First-principles data

[r2SCAN+D3(BJ)] IBr3Cl4 in Pm: bulk modulus K = 10 GPa
[HSE] LaRhH6 in R-3m: bulk modulus K = 70 GPa
[SevenNet-l3i5 (machine-learned potential)] Co2InGe2 in P-3m1: bulk modulus K = 110 GPa
[vdW-DF2] TlAlSSe in Pm: bulk modulus K = 22 GPa
[GGA-PBEsol] Mg3GaO in Pm-3m: bulk modulus K = 72 GPa
[PET-MAD-S 1.6 (machine-learned potential)] CuSnBiTe in R3m: bulk modulus K = 41 GPa
[HSE] FePdAl2 in P4/mmm: bulk modulus K = 185 GPa
[GGA-PBEsol] MgCd3Zn2Se6 in P3m1: bulk modulus K = 54 GPa
[PET-MAD-S 1.6 (machine-learned potential)] Hg3SSe2 in Cc: bulk modulus K = 49 GPa
[SevenNet-l3i5 (machine-learned potential)] PdC2 in Pa-3: bulk modulus K = 177 GPa
[HSE] HfNb3Ru2Zn2 in I4mm: bulk modulus K = 173 GPa
[HSE] ScAlSn in Cmcm: bulk modulus K = 76 GPa
[MACE-MPA-0 (machine-learned potential)] Pd2AuZn6 in P-62m: bulk modulus K = 101 GPa
[r²SCAN] sylvanite (AuAgTe4): bulk modulus K = 31 GPa; vs lab value: bulk modulus = 41.1 GPa (low-pressure monoclinic P2/c, single crystal, 300 K, high-pressure XRD)
[GGA-PBEsol] Cs3RbO4 in C2: bulk modulus K = 29 GPa
[PET-OMat-S (machine-learned potential)] GaAl3N3P in Amm2: bulk modulus K = 138 GPa
[GGA-PBEsol] BaY2Se3 in P-3m1: bulk modulus K = 68 GPa
[rVV10] ReMoSSe3 in P3m1: bulk modulus K = 47 GPa
[HSE] SrMgAg2 in R-3m: bulk modulus K = 33 GPa
[HSE] Ti2SnN in R-3m: bulk modulus K = 147 GPa
[GGA-PBEsol] La2Ag3NiAl2 in P3m1: bulk modulus K = 76 GPa
[PET-OMAD-S (machine-learned potential)] TaSiAs in P4/nmm: bulk modulus K = 162 GPa
[GGA-PBEsol] Sc2AuIn in P4/mmm: bulk modulus K = 92 GPa
[SevenNet-l3i5 (machine-learned potential)] Rb2CdFCl3 in Immm: bulk modulus K = 21 GPa